Calculated properties

HISS run on SrRu2Ga5 in Immm finished: computed energy band gap = 0.00 eV
r2SCAN run on Ba2IrAu in #160, biaxial ε_∥ = -1.2%, (0001) plane finished: computed energy band gap = 0.00 eV
HISS run on AgNSiO in #63 finished: computed energy band gap = 0.00 eV
HSE06+D3 run on Sn2H6Cl5SeTa in #36 finished: computed energy band gap = 3.43 eV
PBEsol0 run on ordered Ga0.5Al0.5Te0.375Se0.125S0.5 in #156 finished: computed energy band gap = 2.40 eV
B1WC run on In6AlGaP8 in Amm2 finished: computed energy band gap = 1.79 eV
HSE06 run on MgSnP2O8 in #12, biaxial ε_∥ = +0.5%, (010) plane finished: computed energy band gap = 4.91 eV
SCAN run on RuAl2 in #139, biaxial ε_∥ = +1.5%, (100) plane finished: computed energy band gap = 0.00 eV; vs experiment: unstrained RuAl2 (Fddd): band gap = 0.3 eV (polycrystal, 95% dense, Arrhenius fit of resistivity above 500 K)
r2SCAN run on orthorhombic SrZrO3 in #62, biaxial ε_∥ = +2%, (100) plane finished: computed energy band gap = 4.09 eV
mTASK run on Nb2MnIn in #123 finished: computed energy band gap = 0.00 eV
LDA run on LaIrFeB2 in I-4m2 finished: computed energy band gap = 0.00 eV
PBEsol run on Ge6Se5Te in #12, biaxially strained by -3% in the (010) plane, cell otherwise fixed finished: computed energy band gap = 0.00 eV
GAM run on TiIr2Ni in #119, using the TiCo2Ni cell parameters finished: computed energy band gap = 0.00 eV
HSE06 run on La3Cu2Sn4 in #12, biaxial ε_∥ = +2%, (100) plane finished: computed energy band gap = 0.00 eV
HSE12s run on MnB4 in #71, parallel (FM) spin order finished: computed energy band gap = 0.00 eV
HISS run on Zr3TaNb8 in #160, using the Zr3TaCr8 cell parameters finished: computed energy band gap = 0.00 eV